Calculated properties

According to PBEsol, silver monoxide in P4_2/mmc, no. 131 (remark: without LO-TO splitting) has a highest zone-center phonon frequency of 474 cm⁻¹. At the PBE level, the Ca-Cu compound CaCu5 in P6/mmm, no. 191 ((11-20)-plane biaxial strain: +1%, cell clamped out of plane) shows a density of states within about 0.2 eV of the Fermi level of 0.424 states/eV per atom. At the PBE level, the Ni-Zn-Al compound Ni3Zn2Al in P4/mmm, no. 123 (uniaxial strain ∥ [110]: -2.4%) shows a mean transverse strain of 1.100 %. According to PET-OMat-S (machine-learned potential), hexagonal zinc(II) sulfide (-1% (10-10) biaxial strain) has a volume of 20.0 Å³ per atom. Experimentally, unstrained ZnS (P63mc) has a volume of 19.81 Å³/atom (diffraction). According to PET-OMat-S (machine-learned potential), a freestanding sheet of S2Se2SnTa has a formation energy of -0.63 eV per atom. At the PBE level, indium silver oxide (In3Ag5O4) in Cmmm, no. 65 shows a formation energy of -0.46 eV per atom. At the PBE level, MgCoAu in Amm2 (at 5 GPa) shows a longest distance from Mg to its first shell of neighbours of 3.055 Å and a change in volume of -4.680 %. According to PBEsol, MnFe2Pd4Pt5 in Pmm2 has a density of states within about 0.4 eV of the Fermi level of 0.936 states/eV per atom, a spin polarisation near the Fermi level of -21.75 % and a largest spin moment on one atom of 3.720 μB. According to r2SCAN, tantalum tin sulfide (TaSn4S10) in P-3m1, no. 164 (uniaxial strain ∥ [1-100]: -0.8%) has a density of states within about 0.4 eV of the Fermi level of 0.158 states/eV per atom. At the LDA+SOC level, SSeSn in P-6m2, no. 187 (lattice parameters set to WSSe values) shows a density of states within about 0.2 eV of the Fermi level of 0.472 states/eV per atom. According to vdW-DF2, molybdenum rhenium sulfide (Mo3ReS8) in Imm2, no. 44 (-2% (010) biaxial strain) has a calculated band gap of 0.00 eV. According to PBE, SnSiO4 in Cmmm (+1.6% biaxial strain in the (100) plane, other dimensions held) (remark: without LO-TO splitting) has a highest zone-center phonon frequency of 764 cm⁻¹.